Compound  Space group  Case  Method  Remark  Result  experiment
Zr₂Fe₂Al  Immm  -  revTPSS  doubtful: it includes the strain energy of another functional's geometry  heat of formation -0.3 eV per atom  -
Ti₄SiC₂Sb  P6̄m2  -  DFT-PBEsol  -  heat of formation -0.8 eV per atom  -
MgCdZn3Se5  R3m  -  DFT-PBEsol  doubtful  static εr 10  -
Co₂PtNiAlSi  I2₁2₁2₁  -  hybrid DFT (HSE06)  -  DOS within ~0.4 eV of EF 0.495 states/eV per atom; energy of mixing ΔE_mix (reference states: Co₂PtNiSi₂ and Co₂PtNiAl₂, both in space group P4̄m2) 135.6 meV atom⁻¹  -
Mg₆S₅  C2/m  -  DFT (r2SCAN)  -  harmonic average of the effective mass of holes over crystal directions 0.639 m0  -
ordered YHf₀.₅Ti₁.₅Ir₂  C222  -  r²SCAN+SOC  -  V/N 20 A^3/atom  -
Ti₃IrGa₅  P6̄2m  -  DFT-PBEsol  -  lowest zone-center optical phonon frequency (negative if imaginary) 108.5 cm⁻¹; basal-plane resistivity due to electron-phonon scattering at room temperature 109.8 uOhm cm; ρph(300 K) along c 77.97 uOhm cm; electron-phonon coupling constant λ 0.508; mean free path of electrons at room temperature 2.702 nm  -
PbSiO₄  P4̄2₁m  same cell size and shape as SnSiO₄  evGW@r²SCAN  -  computed band-gap energy 2.7 eV  -
FeRh3AlGa  I4/mmm  -  DFT-PBEsol  -  V/N 13 A^3/atom  -
Fe₃Rh  Pm3̄m  -  DFT-PBEsol  not the ground state  heat of formation 0.1 eV per atom  -
cinnabar (HgS)  P3₂21  -  rev-vdW-DF2  without LO-TO splitting  highest phonon wavenumber at q = 0 (without LO–TO splitting) 322 cm⁻¹  highest zone-centre phonon 342 cm⁻¹ (Raman and infrared spectroscopy)
Au₂SbTe  P6̄m2  same cell size and shape as Cu₂SbTe  DFT (r2SCAN)  doubtful  Fermi velocity averaged over the Fermi surface 11.04 10⁵ m/s  -
NaAlI₄  I4̄  -  DFT (r2SCAN)  -  computed band-gap energy 4.4 eV  -
MgAg2SnS4  P-42m  -2% biaxial strain in the (001) plane  rVV10  -  strain-induced change in total energy 2.832 meV atom⁻¹; mean in-plane stress (negative in compression) -0.944 GPa  -
ZnAlPS  R3m  -  DFT-PBEsol  -  lowest zone-center optical phonon frequency (negative if imaginary) 84.89 cm⁻¹; mean high-frequency relative permittivity 7.139; n∞ (orientational average) 2.672  -
SbTeO  I4/mmm  -  hybrid DFT (HSE06)  without LO-TO splitting  highest phonon wavenumber at q = 0 (without LO–TO splitting) 353 cm⁻¹  -
Ca₂RhZn₃  R3̄m  -  SG4  -  heat of formation -0.3 eV per atom  -
Sn₅Se₆  C2/m  -  GAM  doubtful: it relaxed to a cell whose proportions differ from the given one's by over 8%  heat of formation -0.3 eV per atom  -
Sc₂Mn₃Ir  R3̄m  -  SevenNet-l3i5 (machine-learned potential)  -  bulk modulus K 128 GPa  -
Cu₂Sb  P6₃/mmc  -  DFT (r2SCAN)  -  DOS within ~0.2 eV of EF 0.337 states/eV per atom; intraband plasma frequency ωp (isotropic average) 7.597 eV; ab-plane unscreened plasma frequency 7.515 eV; c-axis Drude plasma frequency 7.757 eV; ⟨ρλ⟩ (orientational average) 9.091 10⁻¹⁶ Ω m²; ab-plane ρ × λ 9.256 10⁻¹⁶ Ω m²  -
BiSCl  P21/m  -  r²SCAN+D3(BJ)  -  V/N 28 A^3/atom  BiSCl (Pnma): volume 25.33 Å³/atom (diffraction)
Sn3GeSe4  Pm  -2.25% uniaxial strain along [010]  DFT (LDA)  without LO-TO splitting  highest phonon wavenumber at q = 0 (without LO–TO splitting) 204 cm⁻¹  -
MgZrRuRh  P4mm  -  DFT (LDA)  -  DOS within ~0.2 eV of EF 0.406 states/eV per atom; Fermi velocity averaged over the Fermi surface 5.481 10⁵ m/s  -
Hg2MnZnS2Se2  P1  -  r²SCAN+rVV10  -  computed band-gap energy 0.8 eV  -